First-principles data

Task: estimate the PET-OMat-S (machine-learned potential) result for Cr1 Mo2 N6 Ta3 [C2/m] ((001) biaxial strain, ε = -1.5%).
Answer: volume 10.0 A^3/atom

Measurements on Hf1 O4 Si1 (I41/amd) at ambient pressure find a volume of 10.73 Å³/atom (diffraction).
Q: What does r²SCAN give for Hf1 O4 Si1 [I4₁md] (at 5 GPa)?
A: The volume is 9.9 A^3/atom.

Q: What does PET-MAD-S 1.6 (machine-learned potential) give for Au2 Cu1 In1 Sn4 [Pmn2₁]?
A: The volume is 23.2 A^3/atom.

Task: estimate the PBE+D3(BJ) result for W4SeS7 [Cm] (-0.8% biaxial strain in the (100) plane).
Answer: volume 17.5 A^3/atom